Simulation summary

Q: What does r2SCAN give for tetragonal AgAlSnSe4 (I-4)?
A: The bulk modulus is 32 GPa.

Experiment gives MnGa2Se4 (I-4) an ordered moment of 4.8 μB (for Mn, neutron powder diffraction at 4.2 and 3 K).
Q: What does r2SCAN give for tetragonal MnGa2Se4 (I-42m)?
A: The site magnetic moment (max.) is 4.27 Bohr magnetons, the magnetisation μ0M is 0.00 T and the energy gain of the FM state over the most stable alternative spin configuration is -10 meV per magnetic atom.

Task: estimate the r2SCAN, for the best-conducting or the mean polarisation result for tetragonal ZrSnTe (P4/nmm) (remark: above a zero of ε1 at 0.77 eV that is too damped to count).
Answer: first plasmon energy Ep (best-conducting or mean polarisation) 16.56 eV

Task: estimate the AMSET without the carriers' screening of phonons (r2SCAN's bands fitted to HSE06's, with spin-orbit coupling) result for triclinic PbBiVO5 (P-1).
Answer: fraction of electron scattering due to polar phonons in the pure crystal at 900 K 93 %, ratio of the maximum n-type power factor along the best axis to the worst-axis power factor at the same carrier concentration (AMSET, 900 K) 2.2, (S²σ)_max along the best-performing axis (n-type, T = 900 K, AMSET) 1.3 μW/(cm K²), AMSET n-type conductivity at 900 K for n = 10¹⁹ cm⁻³ 0.00 S/cm and electron mobility at n = 10¹⁹ cm⁻³ and 900 K (AMSET) 0.0 cm2/V·s

Task: estimate the HSE06 result for SnF3 (Fm-3m).
Answer: electron complexity factor (HSE06) 4, HSE06 electron effective mass along the lightest direction 0.52 m₀, HSE06 electron effective mass along the heaviest direction 0.52 m₀, minimum same-k energy spacing from the lowest conduction band to the next near the conduction band minimum in HSE06 2.61 eV, assured n-type complexity factor calculated with the HSE06 hybrid functional 4 and assured electron DOS mass mde calculated with the HSE06 hybrid functional 1.30 m₀

Task: estimate the r2SCAN+U result for Mn2TaSe6 (C2/m).
Answer: cell volume per atom 23.2 Å³ per atom

Q: What does DD-r2SCANH with spin-orbit coupling give for tetragonal AgHg2AlS4 (I-4)?
A: The calculated energy gap is 1.70 eV.

Q: What does r2SCAN give for hexagonal PrCo3Ni2 (P6/mmm) (remark: 4f moments left out)?
A: The site magnetic moment (max.) is 1.87 Bohr magnetons, the magnetisation μ0M is 0.78 T, the spin polarization ratio at the Fermi energy (absolute value) is 68 % and the energy gain of the FM state over the most stable alternative spin configuration is 15 meV per magnetic atom.